- Au3VTe4 (space group P-43m): DFT (LDA) (remark: doubtful) CBM effective mass 1.24 m₀
- Cu<sub>2</sub>ZnSiS<sub>2</sub>Se<sub>2</sub> (space group Fmm2, No. 42): hybrid DFT (HSE06) formation enthalpy -0.62 eV atom⁻¹
- YScGa (space group P4/nmm): HSEsol elastic stiffness constant C<sub>33</sub> 149.6 GPa, elastic stiffness constant C<sub>44</sub> 46.49 GPa, Poisson's ratio from the Hill-averaged bulk and shear moduli 0.248, longitudinal acoustic velocity (polycrystalline average) 5.129 km s⁻¹, polycrystalline transverse sound velocity 2.970 km s⁻¹, Debye characteristic temperature from elastic data 342.3 K
- TiPd<sub>2</sub> (space group I4/mmm, No. 139): EAM (force field) (remark: doubtful: it relaxed to a cell whose proportions differ from the given one's by over 8%; without LO-TO splitting) ω<sub>max</sub>(Γ) 232 1/cm
- Sr<sub>3</sub>Al<sub>2</sub>As<sub>4</sub> (space group C2/c, No. 15), +1.5% (100) biaxial strain: DFT (r2SCAN) longest As bond length in the first coordination shell 2.544 Å, strain perpendicular to the (100) plane -0.983 %
- ZnPd<sub>2</sub>Cu (space group Fm-3m, No. 225), (110) in-plane biaxial strain of +1.6%, no out-of-plane cell relaxation: CHGNet 0.3.0 (machine-learned potential) (remark: without LO-TO splitting) ω<sub>max</sub>(Γ) 149 1/cm
- ordered MgS<sub>0.5</sub>Te<sub>0.5</sub> (space group P3m1, No. 156), (0001) in-plane biaxial strain of +2.25%, no out-of-plane cell relaxation: CAM-B3LYP minimum optical phonon frequency ω<sub>min</sub> at the Γ point (imaginary modes negative) 75.50 1/cm
- TiCrSn<sub>2</sub>O<sub>8</sub> (space group Immm, No. 71): hybrid DFT (HSE06) frequency of the highest optical mode at Γ in the computed cell 813.5 1/cm, largest local spin magnetic moment μ<sub>spin</sub> 1.831 μ_B
- Ca<sub>2</sub>La<sub>4</sub>CoNi<sub>3</sub> (space group Cm, No. 8), +1% (001) biaxial strain: r2SCAN+SOC volume per atom 26.8 Å3/atom
- Tl2Ga2S3Te (space group P3m1), at 2 GPa: r2SCAN+D3(BJ) minimum optical phonon frequency ω<sub>min</sub> at the Γ point (imaginary modes negative) 22.69 1/cm
- Cs<sub>2</sub>PbClBr<sub>5</sub> (space group I4mm, No. 107): DFT (PBEsol) polycrystalline shear modulus in the Voigt-Reuss-Hill approximation 5.80 GPa, isotropic Young's modulus in the Voigt–Reuss–Hill (VRH) scheme 14.82 GPa, elastic stiffness constant C<sub>11</sub> 20.57 GPa, elastic stiffness constant C<sub>12</sub> 4.99 GPa, elastic stiffness constant C<sub>13</sub> 8.26 GPa
- HfW<sub>2</sub>N<sub>2</sub> (space group Immm, No. 71): WC calculated E<sub>gap</sub> 0.00 eV
- HgMg3Te3Se (space group R3m): DFT (PBEsol) formation enthalpy -0.72 eV atom⁻¹
- Ga4GeSb2Se (space group I-42m): r2SCAN+rVV10+SOC calculated minimum direct energy gap 0.191 eV
- BaCdGa<sub>3</sub> (space group I-4m2, No. 119): TM electronic density of states near the Fermi level (within about 0.2 eV) 0.321 states/eV per atom
- ordered Nb<sub>2</sub>Te<sub>0.5</sub>S<sub>0.5</sub> (space group Imma, No. 74): HSE12s electronic density of states near the Fermi level (within about 0.4 eV) 0.511 states/eV per atom
- Zr<sub>3</sub>Cu<sub>2</sub>NiGa<sub>3</sub> (space group P-62m, No. 189): HISS volume per atom 15.9 Å3/atom
- N<sub>2</sub>S<sub>3</sub>O<sub>2</sub> (space group C2/c, No. 15), external pressure of 6 GPa: HSE06+D3(BJ) volume per atom 13.4 Å3/atom
- IrPt<sub>2</sub>Zn (space group P4/mmm, No. 123): DFT (PBEsol) formation enthalpy -0.15 eV atom⁻¹
- TiNbVW (space group F-43m, No. 216), external pressure of 4.5 GPa: DFT (r2SCAN) calculated E<sub>gap</sub> 0.00 eV
- B<sub>3</sub>N<sub>2</sub>As (space group I-4m2, No. 119), ε_[001] = -1.2%, uniaxial: DFT (r2SCAN) ⟨ε<sub>⊥</sub>⟩ 0.255 %
- BaAlZn<sub>2</sub> (space group Fm-3m, No. 225): hybrid DFT (HSE06) (remark: doubtful) electronic density of states near the Fermi level (within about 0.2 eV) 0.292 states/eV per atom
- BaPtWO<sub>6</sub> (space group P312, No. 149): hybrid DFT (HSE06) formation enthalpy -1.86 eV atom⁻¹
- SrS<sub>2</sub> (strontium disulfide) (space group I4/mcm, No. 140): HSE12 calculated E<sub>gap</sub> 2.72 eV [experimental value: SrS2 (C2/c): band gap 2.47 eV (nanostructure, diffuse reflectance)]